First-principles data

At the HSE12 level, the Zr-Ru-Sn compound ZrRuSn [P-62m, #189] (remark: doubtful) shows a computed VBM–CBM gap of 0.3 eV. At the B3LYP level, CdIn2SiO6 [R3] (+2.25% biaxial strain in the (0001) plane) shows a computed VBM–CBM gap of 3.1 eV. According to DFT-PBEsol, the Ca-Y-Pd-Ag compound CaYPdAg [F-43m, #216] has a computed VBM–CBM gap of 0.0 eV. According to DFT-HSE06, indium gallium antimonide (In2Ga5Sb7) [R3m, #160] has a computed VBM–CBM gap of 0.3 eV. At the DFT-HSE06 level, tantalum vanadium germanide (TaV2Ge6) [C222, #21] shows a computed VBM–CBM gap of 0.0 eV. At the DFT-HSE06 level, rubidium scandium telluride (RbScTe2) [R-3m, #166] shows a computed VBM–CBM gap of 1.7 eV. According to vdW-DF-cx, Ag2PbSiTe4 [I-42m, #121] (with the lattice vectors of Ag2CdSiTe4) has a computed VBM–CBM gap of 0.2 eV. At the DFT-HSE06 level, lithium magnesium cadmium arsenide (Li2MgCdAs2) [P-4m2, #115] shows a computed VBM–CBM gap of 1.5 eV. At the DD-RSH-CAM level, zinc blende cadmium telluride shows a computed VBM–CBM gap of 1.6 eV. Experimentally, CdTe (F-43m) has a band gap of 1.49 eV (zincblende, 298 K, direct). According to DFT-HSE06, MgCdSSe [P3m1, #156] (under 4 GPa) has a computed VBM–CBM gap of 2.6 eV. At the N12-SX level, Au3SiF7 [Cm] shows a computed VBM–CBM gap of 1.7 eV. According to DFT-HSE06, yttrium indium gallium nitride (YInGa2N4) [P3m1, #156] has a computed VBM–CBM gap of 1.8 eV. According to DD-PBE0, AlBr2I [P-1, #2] (under 6 GPa) has a computed VBM–CBM gap of 4.0 eV. According to DFT-PBEsol, the Hf-V-Mo-Ga compound Hf4V3MoGa4 [I-42m, #121] has a computed VBM–CBM gap of 0.0 eV. According to DFT-PBEsol, Pb [Fm-3m] has a computed VBM–CBM gap of 0.0 eV. When Pb (Fm-3m) is measured, the band gap is 0 eV (a metal, no gap). According to SCAN, scandium indium aluminum nitride (ScInAl2N4) [R-3m, #166] (under 7.5 GPa) has a computed VBM–CBM gap of 1.9 eV. At the DFT-HSE06 level, radium barium strontium selenide (Ra2BaSr3Se6) [Cm, #8] shows a computed VBM–CBM gap of 2.9 eV. At the WC level, mercury zinc selenide (HgZnSe2) [Cm, #8] shows a computed VBM–CBM gap of 0.0 eV. At the DFT-HSE06 level, vanadium aluminum carbide (V2AlC) [R3m, #160] shows a computed VBM–CBM gap of 0.0 eV. Experiment gives V2AlC (MAX phase) a band gap of 0 eV (metallic, no gap). According to GW (G0W0 from HSE06), GaBP2 [P-4m2, #115] (-0.8% [100] uniaxial strain) has a computed VBM–CBM gap of 1.4 eV. According to DFT (LDA), zinc blende ZnS (ε_biax = -1% in the (111) plane) has a computed VBM–CBM gap of 1.9 eV. As measured, unstrained ZnS (sphalerite, F-43m) has a band gap of 3.6 eV. At the PBEsol+D3 level, InAl4SbAs4 [Imm2, #44] (ε_biax = +0.5% in the (001) plane) shows a computed VBM–CBM gap of 0.9 eV. According to SCAN0, NaAgGe2H6 [Pm, #6] has a computed VBM–CBM gap of 3.4 eV. According to HISS, ZnMoO4 [P21/c] (-1% biaxial strain in the (001) plane) has a computed VBM–CBM gap of 6.5 eV. Experiment gives ZnMoO4 (P2/c) an optical gap of 3.17 eV (at an unstated temperature, by optical absorption, on a powder of microcrystals).